Calculated properties

| Crystal | Space group | Case | Functional | Remark | Result | lab value |
|---|---|---|---|---|---|---|
| L21 TaCo$_{2}$Ga | - | - | DFT-r2SCAN | - | average DOS within approximately ±0.2 eV of the Fermi level 0.192 states/eV per atom; mean magnitude of the group velocity on the Fermi surface 5.024 10⁵ m/s; spin polarisation in the vicinity of the Fermi level 99.81 %; max. atomic spin moment m$_{s}$ 1.135 μ_B | - |
| ScZrPd$_{4}$Ga$_{2}$ | P$\bar{6}$m2 | neutral zirconium vacancy defect, 32-atom cell | DFT-r2SCAN | - | average DOS within approximately ±0.4 eV of the Fermi level 0.539 states/eV per atom | - |
| Ta$_{5}$W$_{3}$ (110) surface | P4/mmm | 9.1 Å film | DFT-HSE06 | - | average DOS within approximately ±0.2 eV of the Fermi level 0.719 states/eV per atom | - |
| NbCr$_{7}$ | C2/m | - | DFT-r2SCAN | - | cell volume per atom 12.2 Å³ per atom | - |
| RbCrS$_{2}$O$_{8}$ | P$\bar{3}$ | substitutional hydrogen on the oxygen site (4-fold site), 1 in 24 | DFT-PBEsol | - | net spin magnetic moment per cell 10 μ_B; max. atomic spin moment m$_{s}$ 2.751 μ_B | - |
| CsVN$_{2}$ | Fd$\bar{3}$m | substitutional tantalum on the vanadium site, 1 in 8 | MS-B86bl | doubtful: it includes the strain energy of another functional's geometry | substitutional energy -0.54 eV | - |
| Eu$_{2}$PBr | R$\bar{3}$m | - | DFT-r2SCAN | - | net magnetization 3.49 μB per atom | - |
| LaAg$_{4}$Sn | F$\bar{4}$3m | substitutional lead on the tin site, 25% Pb | PBEsol+D3 | - | average DOS within approximately ±0.4 eV of the Fermi level 0.468 states/eV per atom | - |
| BaLaAl$_{2}$Ge$_{2}$ | P$\bar{3}$m1 | - | DFT-r2SCAN | - | cell parameter a 4.290 Å; lattice constant c 9.766 Å | - |
| Na$_{2}$Te$_{3}$Mo$_{3}$O$_{16}$ | C2 | neutral lithium interstitial, 24-atom cell, from the pure elements | DFT-r2SCAN | - | energy of formation -1.57 eV | - |
| TiSi | Cmmm | neutral silicon vacancy defect, 32-atom cell | vdW-DF-cx | - | average DOS within approximately ±0.4 eV of the Fermi level 0.674 states/eV per atom | - |
| LiBi$_{3}$O$_{4}$At$_{2}$ | Amm2 | - | DFT-r2SCAN | - | direction-averaged hole mass m$_{h}$ (harmonic mean) 0.578 m_e | - |
| In$_{3}$Ga$_{3}$SSe$_{5}$ | - | substitutional zinc on the gallium site (next to 1 In, 2 S and 1 Se) in a sheet, 1 in 9 | DFT-r2SCAN | - | VBM depth below vacuum 5.96 eV | - |
| MoReS$_{2}$Te$_{2}$ | Imm2 | neutral tellurium-on-sulfur antisite (next to 2 Mo and 1 Re), 24-atom cell | DFT-r2SCAN | - | average outward breathing displacement of the defect's nearest neighbours 0.043 Å; largest host-atom relaxation distance 0.053 Å | - |
| Cd$_{5}$OS$_{4}$ (100) surface | I$\bar{4}$m2 | 8.1 Å film | DFT-HSE06 | doubtful: the cells may differ in a second way, such as a distortion that only some of them made, so their differences needn't come from the stated change | γ$_{surf}$ 0.41 J m⁻² | - |
| BaAg$_{2}$Ge$_{2}$ | I4/mmm | - | DFT-r2SCAN | - | cell volume per atom 23.0 Å³ per atom | volume = 22.42 Å³/atom (diffraction) |
| Ba$_{3}$LaAg$_{4}$ | P4/mmm | - | MACE-MPA-0 (machine-learned potential) | - | elastic constant C$_{44}$ 11.79 GPa; Poisson's ratio from the Hill-averaged bulk and shear moduli 0.276; polycrystalline longitudinal elastic wave velocity v$_{l}$ 2.635 km s⁻¹; shear sound speed (polycrystalline) 1.466 km s⁻¹; Debye temperature from elastic constants 151.0 K | - |
| Rh2CuSi | Fm-3m | Zn substituting for Cu, 1 in 8 | DFT-r2SCAN | - | substitutional energy -0.73 eV | - |
| ScZr$_{2}$InN | P4/mmm | neutral oxygen interstitial, 30-atom cell | DFT-r2SCAN | - | largest host-atom relaxation distance 0.263 Å | - |
| Ti$_{3}$Pd$_{2}$ | P4/mmm | - | HSEsol | - | average DOS within approximately ±0.2 eV of the Fermi level 0.678 states/eV per atom; spin polarisation in the vicinity of the Fermi level 0.11 %; max. atomic spin moment m$_{s}$ 0.921 μ_B | - |
| Sc2CoAl4Ge2 | I4/mmm | (100) surface, 8.0 Å film | MS-B86bl | - | E$_{vac}$ − E$_{F}$ 4.07 eV | - |
| Ta$_{3}$Nb$_{4}$Rh | - | (110) slab, about 9 Å thick, with V for the outermost Nb | DFT-PBEsol | - | net magnetization 0.15 μB per atom | - |
| GaAlBP$_{3}$ | P3m1 | substitutional beryllium on the boron site (site 1 of 2), 1 in 6 | DFT-r2SCAN | - | calculated widest band gap in the vicinity of the Fermi level 1.167 eV; calculated HOMO-LUMO gap 0.000 eV | - |
| In$_{4}$AlP$_{2}$Sb$_{3}$ (010) surface | Imm2 | 6.6 Å film | r2SCAN+D3(BJ) | doubtful: it includes the strain energy of another functional's geometry | γ$_{surf}$ 0.70 J m⁻² | - |
| NbTi$_{2}$Te$_{5}$Se | Cm | - | r2SCAN+rVV10 | - | heat of formation -0.79 eV per atom | - |
| Ba$_{2}$CN$_{2}$Br$_{2}$ (010) surface | C2/m | 6.9 Å film | DFT (LDA) | - | electron affinity 1.44 eV | - |
| CaGeO$_{3}$ wollastonite | - | substitutional bismuth on the germanium site (site 2 of 3), 1 in 6 | OFR2 | - | net spin magnetic moment per cell 1 μ_B; max. atomic spin moment m$_{s}$ 0.371 μ_B | - |
| Ag8AlGa3 | Cm | - | DFT-PBEsol | - | cell volume per atom 16.3 Å³ per atom | - |
| Ba$_{3}$Se$_{2}$Po | P$\bar{3}$m1 | - | PET-MAD-S 1.6+D3(BJ) (machine-learned potential) | - | cell volume per atom 38.7 Å³ per atom | - |
| Tl$_{2}$CuNiF$_{6}$ | P4/mmm | substitutional zinc on the thallium site, 1 in 6 | DFT-PBEsol | not the ground state | average DOS within approximately ±0.4 eV of the Fermi level 0.389 states/eV per atom; spin polarisation in the vicinity of the Fermi level -34.51 %; net spin magnetic moment per cell 5.799 μ_B; max. atomic spin moment m$_{s}$ 1.657 μ_B | - |
| Ti$_{3}$SiO (110) surface | Cmcm | 9.0 Å film | DFT-HSE06 | - | E$_{vac}$ − E$_{F}$ 3.58 eV | - |
| ZrSnTe$_{3}$S | - | two-dimensional crystal | DFT (LDA) | - | E$_{vac}$ − E$_{F}$ 5.28 eV | - |